{"formula": "ordered CdTe0.8S0.2", "sg": "R3m, No. 160", "case": "(11-20) surface", "xc": "r2SCAN", "surface energy σ [J/m2]": 0.24}
{"formula": "In2TeS5", "sg": "P1", "xc": "r2SCAN+rVV10", "STH level depth [eV]": 0.85, "stabilisation energy of the self-trapped hole relative to the delocalised hole [eV]": 0.342}
{"formula": "zinc-blende InAs", "sg": "F-43m", "case": "Co on In's site", "xc": "r2SCAN+rVV10, against HSE06's band edges", "acceptor charge transition level referenced to the VBM [eV]": 0.12, "ionization energy of the deepest defect level, measured from the nearer band edge [eV]": 0.12}
{"formula": "K2ZnS2", "sg": "Ibam, No. 72", "xc": "HSE06", "calculated energy gap [eV]": 3.82, "observed": "optical gap = 3.9 eV (powder, diffuse reflectance)"}
{"formula": "CoIr8", "sg": "I4/mmm", "case": "(101) surface", "xc": "r2SCAN", "workfunction [eV]": 5.15}
{"formula": "Ti4N5", "sg": "I4/m, No. 87", "case": "interstitial cobalt atom (Co_i)", "xc": "r2SCAN", "binding energy Eb of one inserted Co atom [eV]": 0.42, "volume change on inserting one Co atom [Å³]": 2.1, "total magnetic moment of the cell with one extra Co atom relative to the pristine cell [μB]": 2.98}
{"formula": "Tm3NiAl3Si2", "sg": "P-62m, No. 189", "xc": "r2SCAN+rVV10", "crystal density [g/cc]": 7.26, "E_hull (compound itself excluded from the hull) [meV atom⁻¹]": -42, "density of states at the Fermi level [per eV per atom]": 0.36}
{"formula": "Y2Ti3O8Cl2", "sg": "Pbcn", "xc": "r2SCAN", "modulus of rigidity (G) [GPa]": 54, "Young's modulus E [GPa]": 135}
{"formula": "Ti3TcZn2", "sg": "P4/mmm, No. 123", "case": "(001) surface", "xc": "r2SCAN", "meta-GGA (r2SCAN) adsorption energy for *F [eV]": -2.332}
{"formula": "BiSc3(BO3)4", "sg": "R32, No. 155", "xc": "the study of doping limits (r2SCAN, against HSE06's band edges)", "p-type doping limit above the VBM [eV]": 1.00}
{"formula": "Ca2MgO3", "sg": "P-3m1, No. 164", "xc": "PBE0", "volume per atom [Å3/atom]": 12.2}
{"formula": "CdS", "sg": "P63mc, No. 186", "xc": "r2SCAN", "crystal density [g/cc]": 4.72, "E_hull (compound itself excluded from the hull) [meV atom⁻¹]": -414, "cohesive energy of the solid [eV/atom]": 2.82, "observed": "CdS (greenockite, hexagonal, P63mc): density = 4.82 g/cm³; CdS (phase not stated): cohesive energy = 128 kcal/mol (atomization energy per formula unit)"}
{"formula": "CuSbS3", "sg": "P21/c, No. 14", "xc": "HSE06", "calculated smallest direct gap [eV]": 1.61, "calculated band gap in the presence of spin-orbit coupling [eV]": 1.53, "crystal density [g/cc]": 3.67, "E_hull (compound itself excluded from the hull) [meV atom⁻¹]": 134}
{"formula": "KAgSn3", "sg": "I4mm, No. 107", "case": "neutral tin vacancy (V_Sn), Sn-rich", "xc": "r2SCAN+rVV10", "defect formation energy [eV]": 0.78}
{"formula": "FeCoP", "sg": "Pnma, No. 62", "xc": "r2SCAN", "energy cost of the most favourable interchange of two atoms of different species [eV]": 0.38}
{"formula": "La2SnO5", "sg": "Pnma, No. 62", "xc": "HSE06", "calculated energy gap [eV]": 4.51}
{"formula": "ScCoSn", "sg": "Pnma, No. 62", "xc": "r2SCAN", "energy cost of the most favourable interchange of two atoms of different species [eV]": 2.25}
{"formula": "Pd2Ag2Al", "sg": "I4/mmm, No. 139", "xc": "RPA on RPBE's orbitals, for r2SCAN's lowest face", "γ_RPA [J/m2]": 1.25}
{"formula": "elpasolite Cs2NaScBr6", "sg": "Fm-3m, No. 225", "xc": "HSE06", "calculated smallest direct gap [eV]": 4.54}
{"formula": "wurtzite-derived Mg2SbN3", "case": "(100) surface", "xc": "r2SCAN", "E_vac − E_VBM [eV]": 5.06}
{"formula": "double perovskite La2MgSnO6", "case": "(111) surface", "xc": "r2SCAN", "E_vac − E_VBM [eV]": 6.19}
{"formula": "HfZrO4", "sg": "P21", "xc": "r2SCAN+rVV10", "ΔEf [eV/atom]": -3.82}
{"formula": "VFeB", "sg": "P-62m", "xc": "r2SCAN", "ΔEf [eV/atom]": -0.51}
{"formula": "Ta6Nb3Mo", "sg": "P21/m, No. 11", "xc": "r2SCAN", "modulus of rigidity (G) [GPa]": 57, "Young's modulus E [GPa]": 157}